Simulation summary

PBE+U gives KNaVF5 (Cmcm) a net moment of 0.2 μB/atom.
DFT (r2SCAN) predicts that W3MoO12 (Cm) (-1.2% uniaxial strain along [100]) (remark: doubtful) has a mean electron mass of 0.40 m_e.
DFT (r2SCAN) gives LiFe2ZnAs2 (Pmma) (ε_biax = +2% in the (001) plane) a computed band gap of 0.0 eV.
DFT-PBEsol predicts that CdZnTe2 (P-4m2) (ε_biax = +2.4% in the (110) plane) has a hole mass (harmonic mean over directions) of 0.139 m_e, an energy relative to the unstrained cell of 5.466 meV/atom and a mean in-plane stress, positive in tension of 1.154 GPa.
DFT-PBEsol predicts that L12 Ni3Fe has a volume of 11 Å³/atom. When it is measured, the volume is 11.14 Å³/atom (diffraction).
DFT-PBEsol gives ScGa2AlO6 (R3) (remark: without LO-TO splitting) a top optical phonon of 676 cm-1.
DFT (r2SCAN) gives GaAl5As6 (Pmm2) a lattice constant a of 4.015 Å, a lattice constant b of 12.05 Å, a lattice constant c of 5.671 Å, a density of 3.960 g/cm³ and a mean distance to the nearest neighbour of 2.457 Å.
DFT (r2SCAN) predicts that MnZnO3 (R32) (ε_biax = +3% in the (0001) plane) has a computed band gap of 1.8 eV.
DFT-PBEsol gives TaWNi6 (P-6m2) (ε_biax = -2.4% in the (0001) plane) a volume of 11 Å³/atom.
AM05 predicts that Ti2CN (R-3m) (ε_biax = +0.75% in the (0001) plane) has a density of states within about 0.2 eV of the Fermi level of 0.317 states/eV per atom and a mean Fermi velocity of 6.143 10⁵ m/s.
DFT-PBE predicts that SnSi9 (Imm2) (lattice parameters set to GeSi9 values) has a computed smallest direct gap of 0.303 eV.
DFT-PBEsol predicts that antiperovskite Fe3RhN (Pm-3m) has a net moment of 1.6 μB/atom. Experiment gives it a net moment of 1.66 μB/atom (from the saturation magnetisation).